Ga2AlB2Sb5 in R3m, No. 160 was studied in rVV10, where its formation energy from the elements equals 0.24 eV atom⁻¹.
Y2HfO3 in I4/mmm, No. 139 was studied in PBEsol (remark: without LO-TO splitting), where its highest phonon wavenumber at q = 0 (without LO–TO splitting) equals 463 cm^-1.
RuCo4Al5 in P4/mmm, No. 123 was studied in WC (remark: doubtful: it includes the strain energy of another functional's geometry), where its formation energy from the elements equals -0.59 eV atom⁻¹.
Cd5S2Se2Te in R3m, No. 160 was studied in TM, where its cell volume per atom equals 28.2 Å³ per atom.
MgAl2Te4 in R-3m, No. 166 was studied in rev-vdW-DF2 (remark: without LO-TO splitting), where its highest phonon wavenumber at q = 0 (without LO–TO splitting) equals 390 cm^-1.
Ti5MoC3N3 in P3m1 was studied in PET-MAD-S 1.6 (machine-learned potential), where its G_VRH equals 161.3 GPa, its modulus of elasticity (Hill average) equals 403.8 GPa, its second-order elastic constant C11 equals 471.7 GPa, its second-order elastic constant C12 equals 159.6 GPa, its second-order elastic constant C13 equals 177.1 GPa and its second-order elastic constant C33 equals 467.1 GPa.
Within vdW-DF-cx, K3H2F in P-3m1, No. 164 is found to have a K_0 of 18 GPa.
BaAs2Sb in C2/m, No. 12 was studied in SCAN (remark: doubtful: it includes the strain energy of another functional's geometry), where its formation energy from the elements equals -0.68 eV atom⁻¹.
CaAu2Si in R-3m (on the lattice of CaCu2Si) was studied in optB88-vdW, where its calculated electronic band gap equals 0.00 eV.
Within SevenNet-0 (machine-learned potential), PdNiAgSn in I-4m2, No. 119 (remark: doubtful: it relaxed to a cell whose proportions differ from the given one's by over 8%) is found to have a second-order elastic constant C44 of 27.29 GPa, a Poisson's ratio (Voigt–Reuss–Hill average) of 0.450, a v_L (polycrystal) of 3.680 km s⁻¹, a transverse wave speed c_T in a polycrystalline solid of 1.113 km s⁻¹ and a Debye temperature from elastic constants of 149.4 K.
Within MACE-MPA-0 (machine-learned potential), BaSrCu3O5 in Amm2, No. 38 (-2% equibiaxial strain in (001)) is found to have a cell volume per atom of 14.2 Å³ per atom.
Within HSE06, Lu2Zn2Al4SiGe in Amm2, No. 38 is found to have an electronic DOS in a window of about ±0.2 eV centered on the Fermi energy of 0.429 states/eV per atom.
Ta5Fe in P4/mmm was studied in r2SCAN, where its lattice parameter along the a axis equals 3.204 Å, its unit-cell parameter c equals 9.857 Å, its crystal density equals 15.77 g/cc, its mean nearest-neighbour distance equals 2.772 Å, its minimum distance from Ta to its nearest neighbors equals 2.712 Å and its maximum first-shell Ta–neighbour separation r_max equals 3.437 Å.
Sc3Rh2In3 in P-62m, No. 189 was studied in PET-OMAD-S (machine-learned potential), where its G_VRH equals 50.55 GPa, its modulus of elasticity (Hill average) equals 129.4 GPa, its second-order elastic constant C11 equals 174.0 GPa, its second-order elastic constant C12 equals 73.06 GPa, its second-order elastic constant C13 equals 68.40 GPa and its second-order elastic constant C33 equals 124.9 GPa.
ZrS (zirconium monosulfide) in Cmcm, No. 63 was studied in optB86b-vdW, where its electronic DOS in a window of about ±0.4 eV centered on the Fermi energy equals 0.399 states/eV per atom.
Within PET-OMAD-S (machine-learned potential), ordered Sn0.5Ge0.5O2 in I-4m2, No. 119 (+1% equibiaxial strain in (001)) is found to have an average κ_L at 300 K of 9.963 W/mK, a basal-plane (⊥ c) lattice thermal conductivity at T = 300 K of 10.00 W/mK, a c-axis lattice thermal conductivity at 300 K of 9.880 W/mK and a mean phonon thermal conductivity κ_ph at 300 K, excluding phonon-isotope scattering of 10.07 W/mK.
Within r2SCAN+D3(BJ), SO3 in P21/c (+3% shear strain between [001] and [010]) (remark: without LO-TO splitting) is found to have a highest phonon wavenumber at q = 0 (without LO–TO splitting) of 1527 cm^-1.
Cu2GaBTe3Se in P1, No. 1 was studied in PBEsol, where its directionally averaged hole effective mass (harmonic mean) equals 0.180 m0, its G_VRH equals 34.06 GPa, its modulus of elasticity (Hill average) equals 87.81 GPa, its maximum zone-centre vibrational frequency of the computational cell equals 510.4 cm^-1, its alloy formation enthalpy from the I-4 parent compounds Cu2GaBSe4 and Cu2GaBTe4 equals 12.53 meV per atom and its Poisson's ratio (Voigt–Reuss–Hill average) equals 0.289.
Within r2SCAN+D3(BJ), SbNS2F6 in C2/m, No. 12 (remark: doubtful) is found to have a b-axis lattice constant of 6.483 Å. In the lab, it shows a = 9.74, b = 6.644, c = 5.334 Å (single crystal, 183.2 K, single-crystal X-ray diffraction, on the paper's own axes).
Within r2SCAN, Sr3VPO8 in R3m, No. 160 (remark: without LO-TO splitting) is found to have a highest phonon wavenumber at q = 0 (without LO–TO splitting) of 1033 cm^-1.
beta-cristobalite SiO2 in I-42d (+1% uniaxial strain along [110]) was studied in PET-MAD-S 1.6+D3(BJ) (machine-learned potential), where its cell volume per atom equals 14.7 Å³ per atom. Experiment gives unstrained SiO2 (P3221) a volume of 12.56 Å³/atom (diffraction).
LuRhH6 in R-3m, No. 166 was studied in PET-OMAD-S (machine-learned potential) (remark: without LO-TO splitting), where its highest phonon wavenumber at q = 0 (without LO–TO splitting) equals 2049 cm^-1.
SiP (silicon monophosphide) in C2/m, No. 12 (-1.5% axial strain in the [010] direction) was studied in PET-MAD-S 1.6+D3(BJ) (machine-learned potential) (remark: without LO-TO splitting), where its highest phonon wavenumber at q = 0 (without LO–TO splitting) equals 532 cm^-1. Experimentally, unstrained SiP (Cmc21) has a highest zone-centre phonon of 554 cm⁻¹ (polarised Raman).
Within r2SCAN, MgZnSiO4 in Cmc2_1, No. 36 (remark: doubtful: the cell and its end members may not have kept one structure) is found to have an alloy formation enthalpy from the Cmc21 parent compounds Mg2SiO4 and Zn2SiO4 of 1.091 meV per atom.
KLiTe in P-6m2 was studied in PBEsol, where its frequency of the lowest Γ-point optical mode (negative values denote imaginary frequencies) equals 91.90 cm^-1, its orientationally averaged electronic relative permittivity ε_r,∞ equals 4.386, its average κ_L at 300 K equals 1.679 W/mK, its basal-plane (⊥ c) lattice thermal conductivity at T = 300 K equals 2.080 W/mK, its c-axis lattice thermal conductivity at 300 K equals 0.878 W/mK and its mean phonon thermal conductivity κ_ph at 300 K, excluding phonon-isotope scattering equals 1.780 W/mK.
Rb3Cr3Se2S4 in P1 was studied in HISS, where its net spin moment equals 0.75 μB/atom.
Na2Ag3Br5 in C2/m was studied in MACE-MPA-0 (machine-learned potential), where its formation energy from the elements equals -0.95 eV atom⁻¹.
WGe5C6 in C222 (at 3 GPa) was studied in HSE06, where its electronic DOS in a window of about ±0.4 eV centered on the Fermi energy equals 0.259 states/eV per atom.
Al2Ag2Se3S in Cm, No. 8 (at a pressure of 2 GPa) was studied in r2SCAN, where its cell volume per atom equals 20.0 Å³ per atom.
Within MS-B86bl, Co4PtNi in P6/mmm, No. 191 (at a pressure of 6 GPa) is found to have a net spin moment of 1.46 μB/atom.
ordered InSe0.75S0.25 in Cm, No. 8 was studied in r2SCAN+D3(BJ), where its directionally averaged hole effective mass (harmonic mean) equals 0.264 m0.
BeCdGe2P4 in I-4, No. 82 was studied in TASK, where its directionally averaged hole effective mass (harmonic mean) equals 0.260 m0.